Computed values

r²SCAN+U run on lanthanum scandium vanadium oxide La2ScVO6 [P21/c, No. 14] finished: largest spin magnetic moment in an atom-centered sphere = 1.50 μB, splitting between spin-up and spin-down bands averaged over the top 1 eV of filled states = 0.012 eV, average spin splitting in the lowest 1 eV of unoccupied states = 0.003 eV, total energy of the lowest non-AM ordering minus that of the lowest AM ordering = 2.5 meV per magnetic atom
r2SCAN run on FeB2 [P63/mmc] finished: largest spin magnetic moment in an atom-centered sphere = 0.90 μB
r2SCAN run on Mn-Co compound Mn2Co [Cmcm, No. 63] finished: largest spin magnetic moment in an atom-centered sphere = 3.33 μB
r2SCAN run on Hf3Fe4Al [P4/mmm] finished: largest spin magnetic moment in an atom-centered sphere = 2.02 μB
r2SCAN run on Eu-Co-Ga compound EuCo2Ga3 [Cmcm, No. 63] finished: largest spin magnetic moment in an atom-centered sphere = 6.83 μB
r2SCAN run on calcium cobalt germanide Ca2CoGe2 [C2/m, No. 12] finished: largest spin magnetic moment in an atom-centered sphere = 1.54 μB
r²SCAN+U run on PbCu3TeO7 [Pnma, No. 62] finished: largest spin magnetic moment in an atom-centered sphere = 0.69 μB, splitting between spin-up and spin-down bands averaged over the top 1 eV of filled states = 0.015 eV, average spin splitting in the lowest 1 eV of unoccupied states = 0.005 eV, total energy of the lowest non-AM ordering minus that of the lowest AM ordering = 0.3 meV per magnetic atom
r2SCAN run on V3GeCN [P-3m1, No. 164] finished: largest spin magnetic moment in an atom-centered sphere = 1.23 μB
r²SCAN+rVV10 run on cadmium neptunium iodide CdNpI6 [P-31m, No. 162] finished: largest spin magnetic moment in an atom-centered sphere = 3.15 μB
r²SCAN+rVV10 run on MnInSn2S5 [P21] finished: largest spin magnetic moment in an atom-centered sphere = 3.51 μB, total energy of the lowest non-AM ordering minus that of the lowest AM ordering = -159 meV per magnetic atom
r²SCAN+rVV10 run on potassium cobalt selenide K2CoSe2 [Ibam, No. 72] finished: largest spin magnetic moment in an atom-centered sphere = 2.28 μB
r2SCAN run on YPd3O6 [Cmmm] finished: largest spin magnetic moment in an atom-centered sphere = 0.20 μB, total energy of the lowest non-AM ordering minus that of the lowest AM ordering = -3.1 meV per magnetic atom
r2SCAN run on Mg-Mn-Ga compound MgMnGa [P21/m, No. 11] finished: largest spin magnetic moment in an atom-centered sphere = 3.75 μB
r²SCAN+U run on Sr2MnGaO5 [Ima2] finished: largest spin magnetic moment in an atom-centered sphere = 3.26 μB, splitting between spin-up and spin-down bands averaged over the top 1 eV of filled states = 0.015 eV, average spin splitting in the lowest 1 eV of unoccupied states = 0.00 eV, total energy of the lowest non-AM ordering minus that of the lowest AM ordering = 0.2 meV per magnetic atom; vs observed: ordered moment = 3.16 μB (for Mn, neutron powder diffraction)
r2SCAN run on Y-Co-Sn compound YCo2Sn2 [P21/m, No. 11] finished: largest spin magnetic moment in an atom-centered sphere = 1.63 μB
r2SCAN run on PdGeTeO6 [P-31c] finished: largest spin magnetic moment in an atom-centered sphere = 1.36 μB, splitting between spin-up and spin-down bands averaged over the top 1 eV of filled states = 0.003 eV, average spin splitting in the lowest 1 eV of unoccupied states = 0.006 eV, total energy of the lowest non-AM ordering minus that of the lowest AM ordering = 13 meV per magnetic atom
r2SCAN run on potassium sodium osmium oxide K3NaOs2O9 [P63/mmc, No. 194] finished: largest spin magnetic moment in an atom-centered sphere = 0.35 μB, total energy of the lowest non-AM ordering minus that of the lowest AM ordering = -89 meV per magnetic atom
r2SCAN run on VMnGa2 [P4/mmm] finished: largest spin magnetic moment in an atom-centered sphere = 3.37 μB
r2SCAN run on Ta4Fe4Si7 [I4/mmm] finished: largest spin magnetic moment in an atom-centered sphere = 1.58 μB, splitting between spin-up and spin-down bands averaged over the top 1 eV of filled states = 0.051 eV, average spin splitting in the lowest 1 eV of unoccupied states = 0.054 eV, maximum spin polarisation of the current = 5 %, total energy of the lowest non-AM ordering minus that of the lowest AM ordering = 7.4 meV per magnetic atom
r2SCAN run on indium aluminum iridium oxide InAlIrO6 [P-31c, No. 163] finished: largest spin magnetic moment in an atom-centered sphere = 1.04 μB
r²SCAN+rVV10 run on LaCmO2Br2 [P4mm] finished: largest spin magnetic moment in an atom-centered sphere = 6.38 μB
r²SCAN+rVV10 run on magnesium manganese selenide Mg3MnSe4 [P-43m, No. 215] finished: largest spin magnetic moment in an atom-centered sphere = 4.32 μB
r2SCAN run on Sc-Co-Ni compound Sc5CoNi4 [P4/mmm, No. 123] finished: largest spin magnetic moment in an atom-centered sphere = 1.28 μB
r2SCAN run on CmZnAsO [P4/nmm, No. 129] finished: largest spin magnetic moment in an atom-centered sphere = 6.34 μB